Computed values

Task: estimate the rev-vdW-DF2 result for Sb3GaSe4Te2 [Cm].
Answer: E_f -0.23 eV atom⁻¹

Task: estimate the PBE+D3(BJ) result for V_Pt⁰ in PtHfS₄ [C2/m] (36-atom cell).
Answer: calculated largest energy gap near the Fermi level 0.721 eV and calculated gap between the highest occupied and lowest unoccupied levels 0.000 eV

Q: What does GGA-PBEsol give for the (112̄0) surface plane of NiRu₂ [P3̄m1] (3.9 Å film)?
A: The WF is 4.45 eV.

Task: estimate the optB88-vdW result for MoSiC₂ [R3m].
Answer: density of states within about 0.4 eV of the Fermi energy 0.492 states/eV per atom

Task: estimate the GGA-PBEsol result for AlInAsSb [R3m] (remark: doubtful).
Answer: density of states within about 0.2 eV of the Fermi energy 0.041 states/eV per atom

Task: estimate the GGA-PBE result for Pd3Sb2Se2 [C2/m].
Answer: atomic volume 21.5 A^3/atom

Task: estimate the r²SCAN result for In₃AlN₄ [P4̄3m].
Answer: atomic volume 14.1 A^3/atom

Task: estimate the GGA-PBEsol result for the (1 0 0) surface plane of Mn₂SiGe [P2₁] (9.1 Å film).
Answer: WF 4.36 eV

Q: What does GGA-PBE give for Pb₂GaHg₂Pt [R3̄m]?
A: The lattice parameter a is 4.739 Å and the lattice parameter c is 24.30 Å.

Task: estimate the GGA-PBE result for cubic BiRb₃ [Fm3̄m].
Answer: calculated energy gap 0.00 eV

Q: What does r²SCAN give for Oᵢ⁰ in Ga₄In₂P₃Sb₃ [Pmm2] (24-atom cell)?
A: The density of states within about 0.4 eV of the Fermi energy is 0.027 states/eV per atom.

Q: What does WC give for the (112̄0) surface plane of ZnMgO₂ [R3̄m] (9.0 Å film) (remark: doubtful: it includes the strain energy of another functional's geometry)?
A: The E_surf is 1.86 J/m^2.

Q: What does GGA-PBE give for RhPt₂ [P3̄m1]?
A: The atomic volume is 15.1 A^3/atom.

Q: What does r²SCAN give for the (101̄0) surface plane of wurtzite ZnSe [P6₃mc] (3.5 Å film)?
A: The nearest-neighbor distance averaged over all atoms is 2.371 Å, the distance between the top and bottom atomic planes of the slab is 1.629 Å and the minimum interatomic distance is 2.371 Å.

Task: estimate the WC result for the (1 0 0) surface plane of CuZrSiAs [P4/nmm] (3.6 Å film).
Answer: density of states within about 0.2 eV of the Fermi energy 0.664 states/eV per atom

Q: What does LDA give for a sheet of SnPbBr₄ [C2/m] (2 layers)?
A: The IP is 6.71 eV.

Task: estimate the GGA-PBEsol result for the (11-20) surface of FeNiTe2 [P-3m1] (7.8 Å film) (remark: doubtful).
Answer: WF 4.34 eV

Task: estimate the WC result for V_K⁰ in cubic Sn₂K₂O₃ (28-atom cell, from the pure elements) (remark: doubtful: it includes the strain energy of another functional's geometry).
Answer: E_form 3.05 eV

Q: What does GGA-PBE give for the (112̄0) surface plane of ZnHgS₂ [P3m1] (7.9 Å film) (remark: doubtful: it includes the strain energy of another functional's geometry)?
A: The E_surf is 0.23 J/m^2.

Task: estimate the BLYP result for V_Si⁰ (next to 1 Ge, 1 Si and 4 Ti) in TiHfSi₃Ge [Cm] (24-atom cell, from the pure elements) (remark: doubtful: it includes the strain energy of another functional's geometry).
Answer: E_form -0.39 eV

Task: estimate the MACE-MPA-0 (machine-learned potential) result for TaSc₂LuO₇ [C222₁].
Answer: bulk modulus 156 GPa

Task: estimate the PBE+D3(BJ) result for 6H-CdI₂ [P3m1].
Answer: atomic volume 35.4 A^3/atom
As measured, CdI2 (R-3m) has a volume of 35.47 Å³/atom (diffraction).

Task: estimate the GGA-PBE result for CoFeB [Fmmm].
Answer: lattice parameter a 4.186 Å, cell parameter along the b axis 7.031 Å, lattice parameter c 7.206 Å, density 7.866 g/cm³, nearest-neighbor distance averaged over all atoms 2.131 Å and minimum interatomic distance 2.093 Å

Task: estimate the GGA-PBE result for the (1 0 0) surface plane of Zn₂CdS₃ [I4̄m2] (5.9 Å film).
Answer: E_surf 0.42 J/m^2

Task: estimate the GGA-PBE result for the (111) surface of vacancy-ordered double perovskite Rb2TiCl6 [Fm-3m] (5.9 Å film).
Answer: calculated energy gap 2.30 eV

Q: What does GGA-PBE give for the (001) surface of rock-salt HfN [Fm-3m] (6.7 Å film) (remark: doubtful: it includes the strain energy of another functional's geometry)?
A: The E_surf is 1.34 J/m^2.

Q: What does r²SCAN+rVV10 give for Ag3Al [Pmmn]?
A: The density of states within about 0.2 eV of the Fermi energy is 0.295 states/eV per atom.

Q: What does r²SCAN give for the (1 0 0) surface plane of Sc₂O₃ [C2/m] (5.6 Å film)?
A: The nearest-neighbor distance averaged over all atoms is 2.028 Å, the distance between the top and bottom atomic planes of the slab is 4.282 Å and the minimum interatomic distance is 2.009 Å.

Task: estimate the GGA-PBEsol result for a neutral Nb vacancy in MoNbS4 [P-6m2] (under -1.2% of biaxial strain in the (0001) plane, 24-atom cell, from the pure elements) (remark: doubtful: it includes the strain energy of another functional's geometry).
Answer: E_form 5.69 eV

Q: What does r²SCAN give for CoNi2Si6 [C2/m]?
A: The lattice parameter a is 5.336 Å, the cell parameter along the b axis is 5.336 Å and the lattice parameter c is 8.461 Å.

Task: estimate the PBE+D3 result for In₃Al₅P₂As₂Sb₄ [Cm].
Answer: E_f -0.25 eV atom⁻¹

Task: estimate the r²SCAN result for C15 Ni₂Y.
Answer: E_f -0.39 eV atom⁻¹